Experiment gives unstrained CrTe2 (P-3m1) a saturation moment per atom of 0.7 μB (magnetisation). Calculations on orthorhombic CrTe₂ (chromium ditelluride) (Pnnm) (ε_biax = -1% in the (001) plane) with DFT (r2SCAN) (remark: not the ground state) yield a net magnetization of 0.00 μB/atom. Calculations on tetragonal V₄Nb₄Mo (I4/mmm) with PBEsol+DMFT yield a largest long-lived d-shell local moment in the paramagnetic state of 0.352 Bohr magnetons, an instantaneous d-shell moment (maximum over sites) of 1.902 Bohr magnetons and a m*/m_band of 1.268. Calculations on trigonal CsKGe₂Sb₂ (P3m1) (using the CsKGe₂As₂ cell parameters) with HSE06+BSE yield a 50th-percentile optical transition energy of 3.144 eV. Experiment gives unstrained WAlO4 (C2/m) a volume of 9.78 Å³/atom (diffraction). Calculations on WAlO4 (C2/m) (+3% biaxial strain in the (100) plane) with DFT (r2SCAN) yield a volume per atom of 10.2 Å³ per atom. In the lab, KGaSnS4 (cubic, Pa-3) shows a band gap of 2.1 eV. Calculations on tetragonal KGaSnS₄ (I4̄) with DFT (PBEsol) yield a calculated band-gap energy of 2.44 eV. Calculations on Cu2HfSe3 (C2/m) with DFT (r2SCAN) yield a volume per atom of 20.8 Å³ per atom. With HSE06@PBE, we obtain for cubic KSbF₆ (potassium antimony hexafluoride) (Fm3̄m) (uniaxial strain ∥ [001]: +0.5%) a calculated lowest direct bandgap of 7.826 eV. Calculations on Ce2Au2O2TeS (Imma) with r2SCAN+SOC yield a N(E) within ~0.4 eV of EF of 0.845 states/eV per atom, a maximum local spin moment of 0.548 Bohr magnetons and a maximum absolute site-resolved orbital moment m_orb of 0.107 Bohr magnetons.